r2SCAN predicts that Lu2MnPt2 (Cmmm, #65) has a V/N of 21 Å³/atom.
r2SCAN+U gives LiFe2Cl5 (I4_1/amd, #141) a V/N of 25 Å³/atom.
PBE predicts that NdIr4B4 (P42/n) has a V/N of 13 Å³/atom. As measured, it has a volume of 12.81 Å³/atom (diffraction).
r2SCAN gives LiBF4 (R3, #146) a V/N of 14 Å³/atom. When LiBF4 (P3121) is measured, the volume is 12.67 Å³/atom (200 K, diffraction).